First-principles data

ordered W$_{0.5}$Mo$_{0.5}$Se$_{2}$ (Cm) by HSE06+D3 -> calculated E$_{g}$ 1.53 eV [observed: W0.5Mo0.5Se2 (monolayer, P63/mmc): optical gap = 1.65 eV (monolayer, 12 K, photoluminescence)]
Ir2AuZn4 (Cmmm) by BLYP (remark: doubtful: it includes the strain energy of another functional's geometry) -> formation energy -0.21 eV per atom
GaPSSe$_{3}$ (P1) by r2SCAN+D3(BJ)-ATM -> calculated lowest direct band-gap energy E$_{dir}$ 2.304 eV
LiGaSeS (I2$_{1}$2$_{1}$2$_{1}$), +1.5% biaxial strain in the (001) plane, other dimensions held by DFT-HSE06 (remark: without LO-TO splitting) -> highest Γ-point phonon frequency 336 cm⁻¹
Al$_{4}$PAs$_{2}$Sb (I$\bar{4}$) by DFT-PBEsol (remark: doubtful) -> conduction-band effective mass 0.28 m_0
Cd3Zn2S5 (I-4m2) by DFT (LDA) -> calculated E$_{g}$ 1.45 eV
Sn5Ge4Pb3 (Cm) by PET-OMat-S (machine-learned potential) -> lowest zone-center optical phonon frequency (negative if imaginary) 16.81 cm⁻¹
scandium orthotantalate (ScTaO$_{4}$) (I4$_{1}$/amd) by PET-OMAD-S (machine-learned potential) -> volume per atom 13.0 Å3/atom
TiPt$_{2}$Se$_{5}$Te (Cm), at 6 GPa by r2SCAN+D3(BJ) -> volume per atom 20.7 Å3/atom
B4NP2Sb (P3m1) by DFT (LDA) -> calculated E$_{g}$ 0.00 eV
TaTiN (P-3m1) by DFT-HSE06 -> calculated E$_{g}$ 0.00 eV
In$_{2}$Ga$_{4}$PSb$_{5}$ (P3m1) by DFT-PBEsol -> volume per atom 29.0 Å3/atom
rhombohedral BaTiO3 (R3m), at 10 GPa by SCAN0 -> calculated lowest direct band-gap energy E$_{dir}$ 4.434 eV [observed: BaTiO3 (tetragonal, P4mm) at ambient pressure: smallest direct gap = 3.05 eV (single crystal, 298 K, from k^2 extrapolation, optical absorption edge)]
hafnium monosulfide (HfS) (I4$_{1}$md), -3% biaxial strain in the (001) plane, other dimensions held by HISS -> strain energy per atom 43.45 meV/atom, average in-plane stress (tensile positive) -14.70 GPa
IrTiCu$_{6}$ (P4/mmm) by WC (remark: doubtful: it includes the strain energy of another functional's geometry) -> formation energy 0.09 eV per atom
AuCuAl$_{2}$Te$_{4}$ (I$\bar{4}$2m) by DFT-r2SCAN -> volume per atom 28.7 Å3/atom
Mg6ZnO7 (I4/mmm), +2.4% biaxial strain in the (110) plane, other dimensions held by DFT-HSE06 -> calculated E$_{g}$ 4.39 eV
ScCd$_{2}$ (P6/mmm) by HSE12s -> mean density of states in a window of roughly ±0.2 eV centred on E$_{F}$ 0.625 states/eV per atom, average v$_{F}$ 5.994 10⁵ m/s, Voigt–Reuss–Hill shear modulus 37.74 GPa, Hill-averaged Young's modulus 94.94 GPa, elastic constant C$_{11}$ 131.6 GPa, elastic constant C$_{12}$ 43.53 GPa
LaCeIr$_{2}$Ga$_{6}$ (Amm2) by OFR2 -> mean density of states in a window of roughly ±0.4 eV centred on E$_{F}$ 1.128 states/eV per atom, ΔE$_{mix}$ vs. I4mm LaIrGa$_{3}$ and I4mm CeIrGa$_{3}$ 5.383 meV/atom
Ba2MgCaSe4 (P2/m) by DFT-r2SCAN -> calculated lowest direct band-gap energy E$_{dir}$ 2.246 eV
AsSeCl (P3m1) by PET-OMat-S+D3(BJ) (machine-learned potential) -> formation energy -0.50 eV per atom
Pt$_{4}$GaSi (P4/mmm) by MACE-MPA-0 (machine-learned potential) -> volume per atom 16.2 Å3/atom
BaMgPO$_{4}$F (C2/c) by DFT-PBEsol -> volume per atom 13.2 Å3/atom
HfRhPtAu (Pmmm) by DFT-PBEsol -> lowest zone-center optical phonon frequency (negative if imaginary) 102.9 cm⁻¹